With r²SCAN, we obtain for rhombohedral H<sub>4</sub>SrTi (space group R-3m) (6 GPa) an atomic volume of 9.9 Å^3/atom. With SevenNet-l3i5 (machine-learned potential), we obtain for rhombohedral CuPdSn<sub>6</sub> (space group R-3) a C44 of 5.94 GPa, a ν<sub>H</sub> of 0.446, a v<sub>L</sub> (polycrystal) of 2.839 km s⁻¹, an isotropic aggregate V<sub>S</sub> of 0.887 km s⁻¹ and a θ<sub>D</sub> from the mean sound velocity of 103.3 K. Calculations on AlBNAs (space group P3m1) (on the lattice of AlBNP) with HSE yield a mean density of states in a window of roughly ±0.4 eV centred on E<sub>F</sub> of 0.141 states/eV per atom. With GGA-PBEsol, we obtain for a sheet of Ga4TeSeS2 (+0.75% uniaxial strain along a shortest lattice vector) (remark: doubtful) an ionization potential (IP) of 5.66 eV. With DFT-LDA, we obtain for beta-NiZn (space group Pm-3m) a mean density of states in a window of roughly ±0.2 eV centred on E<sub>F</sub> of 0.558 states/eV per atom and a mean Fermi speed of 4.946 10⁵ m/s. Calculations on hexagonal AlC<sub>2</sub>TiW<sub>2</sub> (space group P6<sub>3</sub>/mmc) (ε<sub>biax</sub> = +3% in the (0001) plane) with GGA-PBEsol yield a mean density of states in a window of roughly ±0.4 eV centred on E<sub>F</sub> of 0.450 states/eV per atom, a strain energy of 30.23 meV/atom and a half-trace of the in-plane stress tensor (compression negative) of 12.59 GPa. Calculations on orthorhombic Co<sub>5</sub>Ta<sub>3</sub> (space group Cmmm) with r²SCAN yield a longest center-to-vertex distance in the Co coordination polyhedron of 2.755 Å. Calculations on MnNiSn (space group F-43m) with PBEsol+SOC yield a mean density of states in a window of roughly ±0.2 eV centred on E<sub>F</sub> of 0.558 states/eV per atom, a maximum local spin moment of 3.257 μB and a largest absolute orbital contribution to an atom's magnetic moment of 0.019 μB. Calculations on trigonal Ca<sub>2</sub>CdO<sub>3</sub> (space group P-3m1) (at the lattice parameters of Ca<sub>2</sub>MgO<sub>3</sub>) with r²SCAN yield a C13 of 144.6 GPa, a C33 of 281.1 GPa, a C44 of 94.93 GPa, a ν<sub>H</sub> of 0.310, a v<sub>L</sub> (polycrystal) of 7.532 km s⁻¹ and an isotropic aggregate V<sub>S</sub> of 3.955 km s⁻¹. With AM05, we obtain for wolframite-type nickel molybdate (space group P2/c) a maximum local spin moment of 1.460 μB. Experiment gives NiMoO4 (C2/m) an ordered moment of 1.45 μB (for Ni, 1.5 K, neutron powder diffraction). With BEEF-vdW, we obtain for orthorhombic AgTe<sub>2</sub>Zn (space group Aem2) a mean density of states in a window of roughly ±0.4 eV centred on E<sub>F</sub> of 0.579 states/eV per atom. Calculations on trigonal MoS<sub>8</sub>SnTi<sub>2</sub> (space group P3m1) with r2SCAN+rVV10 yield a ρ of 3.893 g/cm^3, a ⟨d<sub>NN</sub>⟩ of 2.455 Å, a cell length a of 3.440 Å, a c-axis length of 23.60 Å and a Mo-site bond length averaged over the 6 nearest neighbours of 2.454 Å. Calculations on Ti2PtNiSi2 (space group R3m) (+2.4% uniaxial strain along [11-20]) with BLYP yield a strain energy of 5.045 meV/atom and a uniaxial tensile stress (negative in compression) of 4.222 GPa. Calculations on Bi (space group Pnma) (started as Pnma) with r²SCAN (remark: doubtful: the k-mesh, or the interpolation on it, may be too coarse) yield a mean density of states in a window of roughly ±0.2 eV centred on E<sub>F</sub> of 0.427 states/eV per atom and a mean Fermi speed of 6.240 10⁵ m/s. With DFT-LDA, we obtain for monoclinic Cu<sub>2</sub>FeNi<sub>4</sub> (space group C2/m) a mean density of states in a window of roughly ±0.2 eV centred on E<sub>F</sub> of 1.012 states/eV per atom, a spin polarization ratio near the Fermi energy of -58.73 % and a maximum local spin moment of 2.552 μB. With GGA-PBEsol, we obtain for cubic Cl<sub>6</sub>CsRuTl (space group F-43m) a net magnetization of 0.22 μ_B/atom. Calculations on rhombohedral SrBr<sub>2</sub> (strontium bromide) (space group R-3m) with BEEF-vdW yield a calculated electronic band gap of 4.44 eV. With GGA-PBEsol, we obtain for monoclinic FO<sub>2</sub>RbSe (space group P2<sub>1</sub>/m) an atomic volume of 19.7 Å^3/atom. Calculations on tetragonal Pt<sub>5</sub>SbSc (space group P4/mmm) with HISS+SOC yield an atomic volume of 16.9 Å^3/atom. Calculations on tetragonal Al<sub>4</sub>GeNi<sub>5</sub> (space group P4/mmm) with GGA-PBEsol yield a lowest zone-center optical phonon frequency (negative if imaginary) of 70.48 1/cm. With HSE, we obtain for monoclinic AgSbSe<sub>2</sub>Zn (space group P2<sub>1</sub>/m) a calculated electronic band gap of 0.18 eV. With r²SCAN, we obtain for NaMg5 (space group P6/mmm) a K<sub>0</sub> of 27 GPa. Calculations on orthorhombic CdPbSn<sub>2</sub>Te<sub>4</sub> (space group Pmm2) (at the lattice parameters of PbSn<sub>2</sub>ZnTe<sub>4</sub>) with r²SCAN yield a mean density of states in a window of roughly ±0.2 eV centred on E<sub>F</sub> of 0.088 states/eV per atom. Calculations on orthorhombic C<sub>6</sub>H<sub>11</sub>AuCl<sub>2</sub>S<sub>3</sub> (space group P2<sub>1</sub>2<sub>1</sub>2<sub>1</sub>) (-1% uniaxial strain parallel to [001]) with r2SCAN+D3(BJ)-ATM yield an atomic volume of 12.1 Å^3/atom. In experiments on unstrained C6H11AuCl2S3 (P212121), the volume is 12.47 Å³/atom (173 K, diffraction).